Crystal & Space group & Theory & Remark & Result & experiment \\
\hline
BaPd2Bi2 & P4/mmm & MACE-MPA-0 (machine-learned potential) & doubtful: it relaxed to a cell whose proportions differ from the given one's by over 8% & c$_{44}$ 17.25 GPa; Poisson's ratio (Hill) 0.292; polycrystalline longitudinal sound velocity 2.497 km/s; shear sound speed (polycrystalline) 1.354 km/s; elastic Debye temperature θ$_{D}$ 147.1 K & - \\
Ca$_{3}$MnO$_{4}$ & P4/mmm & SevenNet-l3i5 (machine-learned potential) & not the ground state & c$_{44}$ 66.13 GPa; Poisson's ratio (Hill) 0.254; polycrystalline longitudinal sound velocity 7.355 km/s; shear sound speed (polycrystalline) 4.226 km/s; elastic Debye temperature θ$_{D}$ 587.1 K & - \\
RuCoAl & I4mm & PET-OMat-S (machine-learned potential) & - & c$_{44}$ 144.3 GPa; Poisson's ratio (Hill) 0.281; polycrystalline longitudinal sound velocity 6.114 km/s; shear sound speed (polycrystalline) 3.371 km/s; elastic Debye temperature θ$_{D}$ 478.1 K & - \\
B2SbAs & P-4m2 & SevenNet-0 (machine-learned potential) & - & c$_{44}$ 65.48 GPa; Poisson's ratio (Hill) 0.317; Vickers hardness predicted by an empirical model 7.682 GPa; polycrystalline longitudinal sound velocity 5.814 km/s; shear sound speed (polycrystalline) 3.009 km/s; elastic Debye temperature θ$_{D}$ 396.9 K & - \\
TiIrCoAl & P4mm & SevenNet-0 (machine-learned potential) & - & c$_{44}$ 72.29 GPa; Poisson's ratio (Hill) 0.388; polycrystalline longitudinal sound velocity 5.280 km/s; shear sound speed (polycrystalline) 2.257 km/s; elastic Debye temperature θ$_{D}$ 319.5 K & - \\
CdHgTe2 & P3m1 & DFT (LDA) & - & c$_{44}$ 11.93 GPa; Poisson's ratio (Hill) 0.357; polycrystalline longitudinal sound velocity 3.038 km/s; shear sound speed (polycrystalline) 1.433 km/s; elastic Debye temperature θ$_{D}$ 148.6 K & - \\
Rb$_{2}$MoO$_{4}$ & Fd-3m & DFT-PBE & - & c$_{44}$ 14.66 GPa; Poisson's ratio (Hill) 0.290; polycrystalline longitudinal sound velocity 4.004 km/s; shear sound speed (polycrystalline) 2.178 km/s; elastic Debye temperature θ$_{D}$ 264.7 K & - \\
face-centered cubic Pt & - & DFT (r2SCAN) & - & c$_{44}$ 57.23 GPa; Poisson's ratio (Hill) 0.412; polycrystalline longitudinal sound velocity 4.027 km/s; shear sound speed (polycrystalline) 1.560 km/s; elastic Debye temperature θ$_{D}$ 212.0 K & C44 = 73.4 GPa (single crystal, 300 K, inelastic X-ray scattering), Poisson's ratio = 0.39 (fcc, 293 K), longitudinal speed of sound = 4.08 km/s (ultrasonic), transverse speed of sound = 1.67 km/s (298 K), Debye temperature = 230 K (moderate-temperature value) \\
Ir$_{2}$Ni$_{2}$GeSi & P3m1 & PET-OMat-S (machine-learned potential) & - & c$_{44}$ 26.03 GPa & - \\
InGaAlAs3 & P3m1 & PET-MAD-S 1.6+D3(BJ) (machine-learned potential) & - & c$_{44}$ 29.52 GPa; Poisson's ratio (Hill) 0.276; Vickers hardness predicted by an empirical model 5.061 GPa; polycrystalline longitudinal sound velocity 4.669 km/s; shear sound speed (polycrystalline) 2.598 km/s; elastic Debye temperature θ$_{D}$ 297.3 K & - \\
ZrAgGe & I4/mmm & PET-OMat-S (machine-learned potential) & - & c$_{44}$ 44.39 GPa & - \\
BiGaO$_{3}$ & P6$_{3}$/mmc & SevenNet-0 (machine-learned potential) & - & c$_{44}$ 80.71 GPa; Poisson's ratio (Hill) 0.366; polycrystalline longitudinal sound velocity 5.043 km/s; shear sound speed (polycrystalline) 2.321 km/s; elastic Debye temperature θ$_{D}$ 324.2 K & - \\
Ni6ZnAlC2 & P4/mmm & MACE-MPA-0 (machine-learned potential) & - & c$_{44}$ 47.22 GPa & - \\
ZrSi$_{5}$N$_{8}$ & I-4 & PET-OMat-S (machine-learned potential) & doubtful: the cell is unstable against strain in DFT & c$_{44}$ 129.9 GPa; Poisson's ratio (Hill) 0.342; polycrystalline longitudinal sound velocity 9.202 km/s; shear sound speed (polycrystalline) 4.510 km/s; elastic Debye temperature θ$_{D}$ 683.5 K & - \\
AuCu3-type ScIn$_{3}$ & - & DFT-PBEsol & - & c$_{44}$ 27.85 GPa; Poisson's ratio (Hill) 0.313; polycrystalline longitudinal sound velocity 3.749 km/s; shear sound speed (polycrystalline) 1.956 km/s; elastic Debye temperature θ$_{D}$ 231.7 K & - \\
CuAu-I ordered In$_{0.5}$Ga$_{0.5}$As & P-4m2 & optB88-vdW & - & c$_{44}$ 36.40 GPa; Poisson's ratio (Hill) 0.270; Vickers hardness predicted by an empirical model 4.344 GPa; polycrystalline longitudinal sound velocity 4.206 km/s; shear sound speed (polycrystalline) 2.361 km/s; elastic Debye temperature θ$_{D}$ 261.1 K & - \\